DFT results

With HSE, we obtain for rhombohedral MnSn₃O₈ (R3̄m, #166) a theoretical electronic band gap of 2.61 eV. Calculations on AgAlSiO4 (I-4) with r²SCAN yield a theoretical electronic band gap of 1.95 eV. With r²SCAN, we obtain for tetragonal Sc₃Ni₂Al (P4/mmm, #123) a theoretical electronic band gap of 0.00 eV. With r²SCAN, we obtain for rhombohedral CaZnCdSO₆ (R3, #146) (remark: doubtful: the cells may differ in a second way, such as a distortion that only some of them made, so their differences needn't come from the stated change) a theoretical electronic band gap of 2.67 eV. Calculations on monoclinic C₆H₂F₄ (P2₁/c, #14) with M05-2X yield a theoretical electronic band gap of 7.76 eV. With B1WC, we obtain for Ba3Y2MoO9 (P-3m1) a theoretical electronic band gap of 3.25 eV. With HSE, we obtain for tetragonal Ba₂Fe₂OSe₂Cl₂ (I4/mmm, #139) (remark: doubtful) a theoretical electronic band gap of 1.87 eV. Calculations on SrCa3Ir2Ag2N2 (Fmmm) with r²SCAN+SOC yield a theoretical electronic band gap of 0.00 eV. Calculations on monoclinic Y₃Co₂Sn₃ (C2/m, #12) ((001) biaxial strain, ε = -1.5%) with r²SCAN yield a theoretical electronic band gap of 0.00 eV. Calculations on tetragonal Co₂PdPt₄ (I4mm, #107) with HSE yield a theoretical electronic band gap of 0.00 eV. Calculations on MgMoF6 (Fm-3m) with GGA-PBEsol yield a theoretical electronic band gap of 0.00 eV. Calculations on orthorhombic Pd₅Ag₂Cu₂Sn₃ (Imm2, #44) with HISS yield a theoretical electronic band gap of 0.00 eV. Calculations on trigonal HgCd₂S₂Se (P3m1, #156) (with the lattice vectors of HgZn₂S₂Se) with HSE yield a theoretical electronic band gap of 1.24 eV. When TiO2 (Pbca) is measured, the band gap is 3.3 eV (brookite, approximate value). With HSE, we obtain for brookite TiO₂ (Pbca, #61) a theoretical electronic band gap of 3.80 eV. Calculations on monoclinic Na₂InNiF₈ (P2/m, #10) with HSE yield a theoretical electronic band gap of 3.26 eV. With DFT-LDA, we obtain for cubic TiPtPb (F4̄3m, #216) (with the lattice vectors of HfPtPb) a theoretical electronic band gap of 0.69 eV. Calculations on trigonal ordered Al₀.₅Ga₀.₅P₀.₇₅As₀.₂₅ (P3m1, #156) with HSE yield a theoretical electronic band gap of 2.13 eV. In experiments on unstrained Ti3Al (P63/mmc), the band gap is 0 eV (metallic, no gap). Calculations on D019 Ti₃Al (under +5.4% shear between [11̄00] and [0001]) with HSE yield a theoretical electronic band gap of 0.00 eV. Calculations on monoclinic LaZnSi₂ (P2₁/m, #11) (+1.5% uniaxial strain parallel to [100]) with BEEF-vdW yield a theoretical electronic band gap of 0.00 eV. Calculations on tetragonal HfRh₄Zn₂Si (P4/mmm, #123) with PBEsol+DMFT yield a theoretical electronic band gap of 0.00 eV. Experimentally, Cu2HgSnS4 (I-42m) has a band gap of 0.9 eV (powder, diffuse reflectance). Calculations on orthorhombic Cu₂HgSnS₄ (Aem2, #39) with BEEF-vdW yield a theoretical electronic band gap of 0.00 eV. With r²SCAN+rVV10, we obtain for monoclinic C₁₀H₆O₆ (C2/c, #15) (under 6 GPa pressure) a theoretical electronic band gap of 2.12 eV. With v2-sregTM, we obtain for rhombohedral Ti₃SbTe₆ (R3̄, #148) (with the lattice vectors of Ti₃VTe₆) a theoretical electronic band gap of 0.00 eV. With HSE, we obtain for B11 TiAu (P4/nmm) (+1% biaxial strain in the (001) plane) a theoretical electronic band gap of 0.00 eV. With MN12-SX, we obtain for Sb3Se4 (R-3m) (-3.6% uniaxial strain along [11-20]) a theoretical electronic band gap of 0.00 eV. Calculations on orthorhombic Ca₃ScNP₂ (Immm, #71) with HSEsol yield a theoretical electronic band gap of 1.05 eV. With HSE, we obtain for tetragonal BeRuSi (I4mm, #107) a theoretical electronic band gap of 0.55 eV. In the lab, unstrained ZnO (wurtzite, P63mc) shows a band gap of 3.35 eV (300 K, direct). With DD-RSH-CAM, we obtain for trigonal ZnO (P3m1, #156) (ε = +2.4% along [112̄0], all other strain components zero) a theoretical electronic band gap of 3.11 eV. With HSEsol, we obtain for monoclinic Cd₆S₂SeTe₃ (Cm, #8) ((001) biaxial strain, ε = +2%) a theoretical electronic band gap of 1.12 eV. Calculations on rhombohedral Sc₂InSe (R3m, #160) (with the lattice vectors of Sc₂InS) with optB88-vdW yield a theoretical electronic band gap of 0.00 eV. Calculations on NaNbWO6 (P-421m) with DD-RSH-CAM yield a theoretical electronic band gap of 4.94 eV. Calculations on K4CuAgSbBi (Cm) with GW (G0W0 from r²SCAN) yield a theoretical electronic band gap of 1.75 eV.